Compound  Space group  System  Functional  Remark  Result  measured
tetragonal YInN<sub>2</sub>  P4/mmm, #123  pressurized to 3 GPa  PET-OMAD-S (machine-learned potential)  -  VRH shear modulus G 105.3 GPa; isotropic Young's modulus in the Voigt–Reuss–Hill (VRH) scheme 262.9 GPa; C11 324.1 GPa; C12 97.18 GPa; C13 101.0 GPa; C33 317.6 GPa  -
rhombohedral Li<sub>3</sub>Fe<sub>3</sub>TeO<sub>8</sub>  R-3m, #166  ε_[0001] = +0.8%, uniaxial  GGA-PBEsol  -  average volume per atom 10.4 Å3/atom  -
orthorhombic PdNi<sub>6</sub>  Immm, #71  -  MEAM (force field)  -  bulk modulus 187 GPa  -
monoclinic NbTi<sub>3</sub>O<sub>8</sub>  P2/m, #10  +1% (010) biaxial strain  r2SCAN meta-GGA  -  a 4.712 angstrom; length of lattice vector b 2.955 angstrom; unit cell dimension c 9.430 angstrom; D<sub>calc</sub> 4.610 g cm⁻³; average nearest-neighbour interatomic distance 1.976 angstrom; shortest bond length from O to its first coordination sphere 1.939 angstrom  -
Ta2NbMoP4  P3m1  -  TPSS  -  N(E) within ~0.2 eV of E<sub>F</sub> 0.310 states/eV per atom  -
cubic Gd<sub>6</sub>Ni<sub>16</sub>Ge<sub>7</sub>  Fm-3m, #225  -  PBE+U  -  largest single-site spin moment (m<sub>max</sub>) 6.950 μB  -
monoclinic ordered Ge<sub>0.75</sub>Si<sub>0.25</sub>O<sub>2</sub>  P2, #3  shear strain of +3% between the [001] and [010] directions  GGA-PBE  -  total energy per atom referenced to zero strain 3.426 meV atom⁻¹; τ<sub>shear</sub> 4.021 GPa  -
hexagonal Mo<sub>2</sub>NbN<sub>3</sub>  P-6, #174  at the lattice parameters of Ta<sub>2</sub>NbN<sub>3</sub>  PBEsol+SOC  -  N(E) within ~0.2 eV of E<sub>F</sub> 0.850 states/eV per atom  -
orthorhombic Ag<sub>3</sub>Hg<sub>3</sub>Sn<sub>2</sub>  Pmm2, #25  -  GGA-PBE  -  E<sub>f</sub> 0.09 eV atom⁻¹  -
Ge4SnSiN8  R3m  -1% biaxial strain in the (0001) plane  HSE06+D3(BJ)  -  computed smallest valence-to-conduction band gap at the same k-point 2.847 eV  -
rhombohedral ordered W<sub>0.5</sub>Mo<sub>0.5</sub>S<sub>2</sub>  R3m, #160  +2.25% (0001) biaxial strain  r2SCAN meta-GGA  -  computed smallest valence-to-conduction band gap at the same k-point 1.419 eV  unstrained W0.5Mo0.5S2 (alloy, P63/mmc): smallest direct gap 1.85 eV (photoluminescence)
rhombohedral InGaAsSb  R3m, #160  +1% (0001) biaxial strain  r2SCAN meta-GGA  -  N(E) within ~0.2 eV of E<sub>F</sub> 0.070 states/eV per atom  -
trigonal InGaNAs  P3m1, #156  -  TPSS  -  average volume per atom 18.9 Å3/atom  -
orthorhombic TiNbCu<sub>6</sub>  Pmm2, #25  -  PET-OMAD-S (machine-learned potential)  without LO-TO splitting  top zone-centre optical mode 268 1/cm  -
monoclinic ordered Ga<sub>0.5</sub>Al<sub>0.5</sub>Sb  Cm, #8  ε_[001] = -0.8%, uniaxial  PET-OMAD-S (machine-learned potential)  -  average volume per atom 28.7 Å3/atom  -
monoclinic WMo<sub>3</sub>S<sub>3</sub>Te<sub>5</sub>  Cm, #8  -  r2SCAN+rVV10  -  electron effective mass 0.63 m_0  -
BN  -  atomically thin sheet, +0.75% in-plane biaxial strain  GGA-PBEsol  -  IP 5.92 eV  -
trigonal MoRe  P3m1, #156  -  PET-OMAD-S (machine-learned potential)  -  lowest optical phonon frequency at Γ (imaginary shown as negative) 42.88 1/cm  -
MnLi  Pm-3m  -  r2SCAN meta-GGA  not the ground state  average volume per atom 16.3 Å3/atom  -
cubic ordered InSe<sub>0.75</sub>S<sub>0.25</sub>  Pm-3m, #221  uniaxially strained by +3% along [111], zero transverse strain  GGA-PBEsol  -  N(E) within ~0.2 eV of E<sub>F</sub> 0.515 states/eV per atom; σ (uniaxial, tension positive) 2.191 GPa  -
CdZnO2  R3m  +3% uniaxial strain along [0001]  GGA-PBE  -  lowest optical phonon frequency at Γ (imaginary shown as negative) 66.13 1/cm  -
rhombohedral MgGeN<sub>2</sub>  R-3m, #166  +2% (0001) biaxial strain  vdW-DF-C09  -  lowest optical phonon frequency at Γ (imaginary shown as negative) 212.2 1/cm  -
Mn4CoB2P  I4/mcm  -  GGA-PBE  -  largest single-site spin moment (m<sub>max</sub>) 2.100 μB  -
tetragonal Hf<sub>2</sub>SnTiO<sub>8</sub>  I-42m, #121  -  r2SCAN meta-GGA  -  computed energy gap 2.73 eV  -
tetragonal ordered Hf<sub>0.5</sub>Zr<sub>0.5</sub>O<sub>2</sub>  P-4m2, #115  +1% (001) biaxial strain  GGA-PBEsol  without LO-TO splitting  top zone-centre optical mode 646 1/cm  -
Ba2CoMoO6  Fm-3m  P = 10 GPa  SCAN  -  net magnetization 0.30 μB per atom  -
rhombohedral RbSbF<sub>6</sub>  R-3, #148  -  GGA-PBEsol  -  E<sub>f</sub> -2.57 eV atom⁻¹  -
rhombohedral CuScF<sub>4</sub>  R-3m, #166  -  GGA-PBE  doubtful: it includes the strain energy of another functional's geometry  E<sub>f</sub> -2.77 eV atom⁻¹  -
CrFeCo2N4  Cm  -  MACE-MPA-0 (machine-learned potential)  without LO-TO splitting  top zone-centre optical mode 457 1/cm  -
orthorhombic TiTaAl<sub>4</sub>  F222, #22  -  PET-OMat-S (machine-learned potential)  -  lowest optical phonon frequency at Γ (imaginary shown as negative) -52.76 1/cm  -
monoclinic HfWO<sub>4</sub>  Pc, #7  -2.25% (100) biaxial strain  GGA-PBE  -  average volume per atom 11.4 Å3/atom  -
hexagonal MoSSe  P6<sub>3</sub>mc, #186  ε_[1-100] = -0.8%, uniaxial  DFT-LDA  doubtful  electron effective mass 0.50 m_0  -